{"formula": "rubidium titanium cadmium arsenide RbTiCdAs2", "sg": "P-4m2", "xc": "DFT (r2SCAN)", "V/N [Å³/atom]": 32.2}
{"formula": "barium gallium bismuth arsenide BaGa2BiAs", "sg": "P2_1/m", "xc": "r2SCAN+rVV10", "V/N [Å³/atom]": 29.1}
{"formula": "yttrium rhodium germanide Y3Rh2Ge", "sg": "Pnma", "xc": "DFT (r2SCAN)", "V/N [Å³/atom]": 22.2}
{"formula": "intermetallic Zr2Nb4Mn7", "sg": "R-3m", "xc": "DFT (r2SCAN)", "V/N [Å³/atom]": 16.1}
{"formula": "scandium vanadium nitride ScVN2", "sg": "Fd-3m", "xc": "DFT (r2SCAN)", "V/N [Å³/atom]": 10.1}
{"formula": "titanium vanadium oxide TiV2O4", "sg": "Fd-3m", "xc": "r2SCAN+U", "V/N [Å³/atom]": 11.1}
{"formula": "bismuth niobium oxide BiNb2O7", "sg": "P2_1/c", "xc": "r2SCAN+rVV10", "V/N [Å³/atom]": 13.4}
{"formula": "aluminum tantalum tungsten oxide AlTaWO7", "sg": "P2_1/c", "xc": "r2SCAN+rVV10", "V/N [Å³/atom]": 10.7}
{"formula": "ruthenium silicide Ru4Si3", "sg": "Pnma", "case": "treated as non-magnetic", "xc": "DFT (r2SCAN)", "V/N [Å³/atom]": 12.7}
{"formula": "Rh4Ga2FeMnO12", "sg": "P-6m2", "xc": "r2SCAN+U", "V/N [Å³/atom]": 10.6}
{"formula": "Os3Fe9Mn4Nb4Ge4", "sg": "R3", "xc": "r2SCAN+rVV10", "V/N [Å³/atom]": 13.8}
{"formula": "intermetallic V3Mn2Fe", "sg": "P-3m1", "xc": "DFT (r2SCAN)", "V/N [Å³/atom]": 13.3}
{"formula": "Rb7NaGe6Si2", "sg": "Pa-3", "xc": "DFT (r2SCAN)", "V/N [Å³/atom]": 35.6}
{"formula": "yttrium copper antimonide YCu3Sb3", "sg": "P6_3/mmc", "xc": "r2SCAN+rVV10", "V/N [Å³/atom]": 21.9}
{"formula": "chromium gallium carbide", "sg": "P6_3/mmc", "xc": "DFT (r2SCAN)", "V/N [Å³/atom]": 11.9}
{"formula": "YSi5", "sg": "P1", "xc": "DFT (r2SCAN)", "V/N [Å³/atom]": 20.6}
{"formula": "V12Ni3Ga4N4S", "sg": "R3", "xc": "DFT (r2SCAN)", "V/N [Å³/atom]": 11.2}
{"formula": "intermetallic Ta3Bi5", "sg": "Pmma", "xc": "r2SCAN+rVV10", "V/N [Å³/atom]": 28.1}
{"formula": "silicon dioxide", "sg": "I-43m", "xc": "DFT (r2SCAN)", "V/N [Å³/atom]": 18.7, "experiment": "SiO2 (P3221): volume = 12.58 Å³/atom (298 K, diffraction)"}
{"formula": "vanadium tungsten nitride VWN3", "sg": "Pca2_1", "xc": "DFT (r2SCAN)", "V/N [Å³/atom]": 9.6}
{"formula": "NaCl-type chromium monotelluride", "xc": "DFT (r2SCAN)", "V/N [Å³/atom]": 23.6, "experiment": "CrTe (P63/mmc): volume = 21.31 Å³/atom (diffraction)"}
{"formula": "Ba2Ge2Bi", "sg": "C2/m", "xc": "DFT (r2SCAN)", "V/N [Å³/atom]": 33.5}
{"formula": "BaVO3", "sg": "R-3m", "xc": "DFT (r2SCAN)", "V/N [Å³/atom]": 13.2}
{"formula": "AlGaCuPN4", "sg": "I-4", "xc": "DFT (r2SCAN)", "V/N [Å³/atom]": 10.2}